Compound & Symmetry & Case & Method & Remark & Result & measured \\
\hline
MgPt$_{2}$In & Fm$\bar{3}$m, no. 225 & - & PBEsol & doubtful: the cell is unstable against strain in DFT & elastic constant C11 125.3 GPa; elastic constant C12 166.8 GPa; elastic constant C44 78.59 GPa & - \\
Ba$_{2}$Ga$_{3}$Si & P6/mmm, no. 191 & -1% biaxial strain in the (11-20) plane & r2SCAN & - & lowest optical phonon at the zone centre (negative if imaginary) 64.28 cm⁻¹ & - \\
SnZn$_{3}$TeSe$_{3}$ & Pm, no. 6 & - & PBEsol & doubtful & hole mass (harmonic mean over directions) 0.787 m_e & - \\
CdBe$_{2}$Zn$_{2}$Se$_{5}$ & R3m, no. 160 & - & SevenNet-l3i5 (machine-learned potential) & - & lowest optical phonon at the zone centre (negative if imaginary) 31.51 cm⁻¹ & - \\
PtTiNb2S8 & P3m1 & +2.4% biaxial strain in the (0001) plane & rVV10 & - & volume 20 Å³ per atom & - \\
MoAl$_{3}$ & P4/mmm, no. 123 & - & PBEsol & - & volume 16 Å³ per atom & MoAl3 (Cm): volume 15.11 Å³/atom (diffraction) \\
orthorhombic BaSnF4 & Amm2, #38 & - & LDA (VWN) & - & calculated band gap 3.1 eV & - \\
Al$_{3}$ScO$_{6}$ & R$\bar{3}$, no. 148 & - & r2SCAN & without LO-TO splitting & highest zone-center phonon frequency 810 cm⁻¹ & - \\
AgBrCl & P21/m & - & rev-vdW-DF2 & doubtful: it includes the strain energy of another functional's geometry & formation energy -0.5 eV per atom & - \\
BiSbIn$_{2}$O$_{6}$ & Pmn2$_{1}$, no. 31 & - & LDA & - & formation energy -1.5 eV per atom & - \\
PbGeP2 & I-42d & - & r2SCAN & - & density 5.924 g/cm³; mean distance to the nearest neighbour 2.482 Å; lattice constant a 6.774 Å; lattice constant c 8.353 Å; mean distance from the Pb site to its 4 nearest neighbours 2.955 Å & - \\
MgMoCu$_{2}$ & P4/mmm, no. 123 & - & PBEsol & without LO-TO splitting & highest zone-center phonon frequency 268 cm⁻¹ & - \\
Rb3OI & Pm-3m & - & LDA & - & volume 31 Å³ per atom & - \\
Sr$_{2}$PdAl$_{3}$ & P$\bar{6}$m2, no. 187 & - & PBEsol & - & density 3.913 g/cm³; mean distance to the nearest neighbour 2.823 Å; lattice constant a 4.417 Å; lattice constant c 9.108 Å; mean distance from Al to its 3 nearest neighbours 2.550 Å & - \\
Sc2HfN2 & R-3m & - & HSE06+D3(BJ) & without LO-TO splitting & highest zone-center phonon frequency 543 cm⁻¹ & - \\
LaAgCdP$_{2}$ & P3m1, no. 156 & - & PET-OMat-S (machine-learned potential) & - & volume 23 Å³ per atom & - \\